Calculated properties

Within hybrid DFT (HSE06), orthorhombic PbCaO2 in Pnma (pressurized to 8 GPa) is found to have a calculated band gap of 2.88 eV. orthorhombic KRbLi2I4 in Amm2 was studied in WC, where its calculated band gap equals 3.72 eV. monoclinic TaNbTiSi6 in P2 was studied in hybrid DFT (HSE06), where its calculated band gap equals 0.00 eV. hexagonal Sc4AlGaN2 in P-6m2 (fixed Sc4InGaN2 cell) was studied in hybrid DFT (HSE06), where its calculated band gap equals 0.00 eV. hexagonal ZnMoN2 in P6_3/mmc was studied in TM, where its calculated band gap equals 0.31 eV. rhombohedral Sr2IrGa in R3m was studied in hybrid DFT (HSE06), where its calculated band gap equals 0.00 eV. tetragonal NaBe4As3 in P4/mmm was studied in SCAN, where its calculated band gap equals 0.50 eV. InNbO4 in I-4m2 was studied in hybrid DFT (HSE06), where its calculated band gap equals 3.33 eV. Within HISS, Ni3In in P63/mmc (-2.4% uniaxial strain along [1-100], other dimensions held) is found to have a calculated band gap of 0.00 eV. Measurements on unstrained Ni3In (P63/mmc) find a band gap of 0 eV (a metal, no gap). Within hybrid DFT (HSE06), rhombohedral In3AlN4 in R3m is found to have a calculated band gap of 1.12 eV. Within hybrid DFT (HSE06), YZn5 in P6/mmm is found to have a calculated band gap of 0.00 eV. Within evGW0@r²SCAN, vacancy-ordered double perovskite rubidium hexachlorostannate (ε_[001] = +2%, uniaxial) is found to have a calculated band gap of 5.73 eV. Experiment gives unstrained Rb2SnCl6 (Fm-3m) an optical gap of 4.42 eV (powder, diffuse reflectance). HgBe3S2Se2 in Pmm2 (+1.6% biaxial strain in the (001) plane, other dimensions held) was studied in DFT (LDA), where its calculated band gap equals 1.48 eV. MoIn in P21/m was studied in DFT (r2SCAN), where its calculated band gap equals 0.00 eV. Within TASK, monoclinic CdHg2MgSSe3 in Pm is found to have a calculated band gap of 1.48 eV. Within r²SCANh, tetragonal Pb2HfO4 in P4_2/mbc is found to have a calculated band gap of 3.30 eV. rhombohedral CaZn3S2Se2 in R3m was studied in hybrid DFT (HSE06), where its calculated band gap equals 2.24 eV. monoclinic Mo2SeTe3 in Pm was studied in HSE06+D3(BJ), where its calculated band gap equals 0.00 eV. Within r²SCANh, monoclinic LuScGe2O7 in C2 is found to have a calculated band gap of 5.68 eV. ZrSSe in Pmn21 was studied in rVV10, where its calculated band gap equals 0.64 eV. In the lab, ZrSSe (alloy, P-3m1) shows a band gap of 1.32 eV (optical absorption). Within WC, tetragonal La2NiGa in P4/mmm is found to have a calculated band gap of 0.00 eV. Within hybrid DFT (HSE06), monoclinic RbLiZnS2 in C2/c is found to have a calculated band gap of 3.85 eV. tetragonal MgAu2Se4 in I4_1/a was studied in r²SCAN50, where its calculated band gap equals 2.47 eV. tetragonal SrScGa in P4/nmm was studied in HSEsol, where its calculated band gap equals 0.25 eV.